DFT results

compound & space group & system & theory & remark & result & measured \\
\hline
NbHfB2 & Amm2 & - & MACE-MPA-0 (machine-learned potential) & - & cell volume per atom 12 Å3/atom & - \\
IrF4 & Fdd2 & ε_biax = +0.5% in the (100) plane & HSE06 & - & calculated band gap 1.8 eV & - \\
Ag6InSb & I4/mmm & - & HSE06 & - & cell volume per atom 20 Å3/atom & - \\
MoCu3 & Pmmn & - & SevenNet-0 (machine-learned potential) & - & formation energy from the elements 0.2 eV/atom & - \\
CaLiSeF & P4/nmm & - & WC & - & wavenumber of the lowest-lying optical phonon at the Brillouin zone centre (negative if imaginary) 90.08 cm^-1 & - \\
CeZnIn & P63/mmc & +2.25% biaxial strain in the (11-20) plane & PBEsol & - & strain along the (11-20) plane normal -1.327 % & - \\
AgPb2As3 & Cc & in the AgGe2As3 lattice & WC & - & N(E) within ~0.4 eV of EF 0.443 states/eV per atom & - \\
TiSn2S2Te2Se2 & C2/m & ε_biax = -1% in the (100) plane & r²SCAN+D3(BJ) & doubtful & N(E) within ~0.2 eV of EF 0.245 states/eV per atom & - \\
YHCl2 & P63/mmc & - & DD-RSH-CAM & - & calculated minimum direct energy gap 6.615 eV & - \\
Ta2W3 & R-3m & -3% strain applied along the [0001] axis & EAM (force field) & - & cell volume per atom 16 Å3/atom & - \\
KGaGeO4 & I-4 & -3% strain applied along the [110] axis & CHGNet 0.3.0 (machine-learned potential) & - & cell volume per atom 17 Å3/atom & - \\
V3B4 & Immm & +4.5% shear strain between [001] and [010] & SCAN+rVV10 & - & calculated band gap 0.0 eV & - \\
Pt4Co4Ga & I4/mmm & - & PBEsol & - & formation energy from the elements -0.2 eV/atom & - \\
Pt4Ni3Ga & I4/mmm & - & PBEsol+DMFT & - & largest persistent d-electron local moment in the paramagnet 0.375 μB; maximum equal-time d-shell moment 1.061 μB; QP mass enhancement 1.754 & - \\
CdCN2 & R-3m & ε_biax = -2.4% in the (0001) plane & HSE06 & - & cell volume per atom 13 Å3/atom & unstrained CdCN2 (R-3m): volume = 13.10 Å³/atom (diffraction) \\
Ta5Ru & Cmmm & shear strain of +1.5% between the [010] and [100] directions & LDA & - & N(E) within ~0.2 eV of EF 0.744 states/eV per atom & - \\